When NbS (P-6m2) is calculated with r2SCAN+rVV10, the net spin moment is 0.0 μB per atom. When Hg2In2Te (R-3m) is calculated with optB86b-vdW, the ΔH<sub>f</sub> is -0.1 eV per atom. When Ti<sub>7</sub>MoN<sub>8</sub> (Fm-3m, cubic) is calculated with DFT-r2SCAN, the cell volume per atom is 10 Å³/atom. We ran r2SCANh on ordered Sn<sub>0.5</sub>Ge<sub>0.5</sub>Te (Pm, monoclinic) and found that its ΔH<sub>f</sub> is -0.1 eV per atom. We ran DFT-r2SCAN on a (10-10)-oriented surface of PdPtBi<sub>2</sub> (P-3m1, trigonal) and found that its specific surface energy is 0.7 J/m2. We ran DFT-HSE06 on Ba<sub>2</sub>SrUO<sub>6</sub> (Fm-3m, cubic) and found that its calculated direct band gap is 4.23 eV. When CaMn<sub>2</sub>P<sub>2</sub> (I4/mmm, tetragonal) is calculated with DFT-r2SCAN, the ΔH<sub>f</sub> is -0.9 eV per atom. We ran r2SCAN+U on BaV<sub>10</sub>O<sub>15</sub> (Cmce, orthorhombic) and found that its K<sub>0</sub> is 175 GPa. When zircon-type ScAsO4 (I41/amd) is calculated with DFT-HSE06, the calculated direct band gap is 6.02 eV. We ran a hybrid's calculation of manganese's light (HSE06 ΔSCF on r2SCAN+U's structure, scaled to measurement) on ZnInAlO<sub>4</sub> (Cmcm, orthorhombic) and found that its emission energy E<sub>em</sub> of Mn²⁺ is 2.201 eV. When a (10-11)-oriented surface of Bi<sub>3</sub>ScO<sub>6</sub> (R-3, rhombohedral) is calculated with DFT-r2SCAN, the specific surface energy is 0.5 J/m2. When anti-bixbyite trimagnesium dinitride is calculated with HISS, the calculated HISS band gap is 3.55 eV and the calculated HISS minimum direct gap minus fundamental gap is 0.00 eV. In experiments on it, the band gap is 2.8 eV (anti-bixbyite). We ran r2SCAN+rVV10 on BiScS<sub>2</sub> (P2<sub>1</sub>/m, monoclinic) and found that its ΔH<sub>f</sub> is -1.4 eV per atom. When sodium triniobate (NaNb<sub>3</sub>O<sub>8</sub>) (Ibam, orthorhombic) is calculated with DFT-r2SCAN, the density is 5.33 g/cc, the E<sub>hull</sub> (compound itself excluded from the hull) is 13 meV per atom and the E<sub>coh</sub> per atom is 6.43 eV per atom. We ran DFT-HSE06 on Ca(SCN)2 (C2/c) and found that its calculated band gap E<sub>g</sub> is 4.6 eV. We ran HSEsol on Li<sub>24</sub>CoNb<sub>7</sub>O<sub>32</sub> (Cm, monoclinic) and found that its calculated band gap E<sub>g</sub> is 2.5 eV. We ran DFT-r2SCAN on Fe<sub>2</sub>Pt<sub>3</sub>Al (Cmmm, orthorhombic) and found that its K<sub>0</sub> is 209 GPa. When AgSc5S8 (C2/m) is calculated with DFT-r2SCAN, the cell volume per atom is 21 Å³/atom. We ran r2SCAN+rVV10, against HSE06's band edges on Al on C's site in C2S2F4 (Pbca) (remark: relaxed again to a volume 10% smaller than its try's) and found that its defect-related photoluminescence (PL) peak energy is 2.21 eV and its classical energy barrier to non-radiative capture at the defect is 1.73 eV. We ran r2SCAN+rVV10 on ScGeTe3 (R-3) and found that its calculated band gap E<sub>g</sub> is 0.7 eV. We ran DFT-HSE06 on Cu<sub>2</sub>GaBSe<sub>4</sub> (I-4, tetragonal) and found that its calculated band gap E<sub>g</sub> is 2.1 eV. When Pb<sub>24</sub>HfTi<sub>7</sub>O<sub>40</sub> (P1, triclinic) is calculated with PBE0, the bandgap calculated with the PBE0 hybrid functional is 4.24 eV. When La<sub>6</sub>HfO<sub>12</sub> (R-3, rhombohedral) is calculated with DFT-r2SCAN, the crystal elongation from the Wulff construction is 1, the flatness of the Wulff construction is 1.05, the fractional area of the dominant set of symmetry-equivalent faces on the Wulff polyhedron is 51 %, the weighted surface energy of the Wulff shape is 0.61 J/m2, the formation energy E<sub>f</sub> of 5 nm NPs is -3.380 eV per atom and the sphericity of the Wulff shape is 0.89. We ran DFT-PBEsol on LaZn<sub>3</sub>Si (I4mm, tetragonal) and found that its shear modulus μ is 58 GPa and its elastic modulus (E) is 143 GPa. When Zr<sub>3</sub>GaC<sub>4</sub> (Pm-3m, cubic) is calculated with DFT-r2SCAN, the density is 6.40 g/cc, the E<sub>hull</sub> (compound itself excluded from the hull) is 456 meV per atom, the E<sub>coh</sub> per atom is 6.60 eV per atom and the total density of states (TDOS) at E<sub>F</sub> is 0.32 per eV per atom. When Sr<sub>2</sub>Pt<sub>4</sub>As<sub>2</sub>P (I-4m2, tetragonal) (element: H) is calculated with DFT-r2SCAN, the average binding energy per H atom in the voids is -0.22 eV, the volume expansion upon H insertion is 7.3 % and the hydrogen uptake in atoms per formula unit is 4. When scheelite-type lutetium vanadate (I4<sub>1</sub>/a, tetragonal) is calculated with DFT-HSE06, the calculated direct band gap is 4.18 eV and the calculated electronic band gap E<sub>g</sub> with SOC included is 4.17 eV. As measured, LuVO4 (I41/amd) has a band gap of 3.8 eV (single crystal) and a band gap of 3.76 eV (optical absorption). We ran G0W0@r2SCAN (with r2SCAN's spin-orbit coupling added) on orthorhombic lanthanum indium oxide (Pnma, orthorhombic) and found that its smallest direct bandgap in single-shot GW (G₀W₀) with spin–orbit effects is 4.78 eV and its lowest direct bandgap relative to the fundamental bandgap (one-shot GW with spin-orbit interaction) is 0.00 eV. We ran the study of doping limits (r2SCAN+rVV10, against HSE06's band edges) on petzite (Ag3AuTe2) and found that its upper limit of the Fermi level under n-type doping, measured down from the CBM is -0.02 eV. When a (010)-oriented surface of wolframite indium orthoniobate is calculated with the study of adsorption in HSE06+D4 (starting from r2SCAN+rVV10's structures), the CO adsorption energy (HSE06+D4) is -0.42 eV. We ran r2SCAN0 on Ba<sub>16</sub>Zr<sub>7</sub>RuO<sub>32</sub> (P4/mmm, tetragonal) and found that its cell volume per atom is 17 Å³/atom. When NbRuB3 (Cmcm) is calculated with DFT-r2SCAN (remark: the magnetic order is undecided), the net spin moment is 0.0 μB per atom.